Compound & Symmetry & Case & Theory & Remark & Result & observed \\
\hline
Hg$_3$S$_2$Se & C2 & - & PBE+D3 & - & volume 24.8 Å³/atom & - \\
YSeH & P$\bar{6}$m2 & +1.5% equibiaxial strain in (0001), other strain components zero & GW (G0W0 from LDA) & - & theoretical smallest direct gap 2.850 eV & - \\
wurtzite mercury selenide & P6$_3$mc & keeping the CdSe lattice & DFT (PBEsol) & doubtful & shear modulus (Hill average) 10.97 GPa; Young's modulus (Hill average) 31.07 GPa; elastic constant C11 76.38 GPa; elastic constant C12 58.80 GPa; elastic constant C13 48.02 GPa; elastic constant C33 89.56 GPa & unstrained HgSe (F-43m): shear modulus = 14.8 GPa (isotropic average of measured elastic constants) \\
HfNbSi2 & Immm & - & PET-OMat-S (machine-learned potential) & - & volume 16.8 Å³/atom & - \\